DFT results

Calculations on BaNb2V2O11 [R-3m] with LDA+U yield a computed maximum gap around the Fermi energy of 2.078 eV and a computed HOMO-LUMO gap of 2.078 eV.
With r²SCAN, we obtain for the Cd<sub>In</sub> defect (site 1 of 5) in indium aluminum arsenide (In<sub>5</sub>AlAs<sub>6</sub>) [P3m1] (1-in-15 replacement) a computed maximum gap around the Fermi energy of 0.461 eV and a computed HOMO-LUMO gap of 0.000 eV.
With r²SCAN, we obtain for the Rh<sub>Na</sub> (q = 0) defect in sodium lithium rhodium oxide (Na<sub>2</sub>LiRh<sub>3</sub>O<sub>6</sub>) [C2/m] (supercell of 36 atoms) a computed maximum gap around the Fermi energy of 1.016 eV and a computed HOMO-LUMO gap of 1.016 eV.
Calculations on Se substituting for P (site 2 of 4) in In3GaP4 [R3m] (6.25% Se) with r²SCAN yield a computed maximum gap around the Fermi energy of 0.691 eV and a computed HOMO-LUMO gap of 0.000 eV. Measurements on In0.75Ga0.25P (P63mc) find a band gap of 1.6 eV (nanostructure, 10 K, photoluminescence assigned to band-to-band emission).
Calculations on a neutral N vacancy (site 6 of 8) in Ge2SiN4 [Pm] (28-atom cell) with LDA yield a computed maximum gap around the Fermi energy of 0.699 eV and a computed HOMO-LUMO gap of 0.000 eV.
Calculations on fluorite calcium difluoride with PBEsol yield a computed maximum gap around the Fermi energy of 7.303 eV and a computed HOMO-LUMO gap of 7.303 eV. Measurements on it find a band gap of 12.5 eV.
Calculations on lead tin titanium oxide (Pb<sub>2</sub>SnTiO<sub>6</sub>) [P4mm] with LDA yield a computed maximum gap around the Fermi energy of 2.145 eV and a computed HOMO-LUMO gap of 2.145 eV.
With PBE, we obtain for zinc indium sulfide (Zn<sub>15</sub>InS<sub>16</sub>) [P3m1] (remark: doubtful: the moment doesn't fit the electron count, so bands are partly filled on this k-mesh) a computed maximum gap around the Fermi energy of 1.707 eV and a computed HOMO-LUMO gap of 0.000 eV.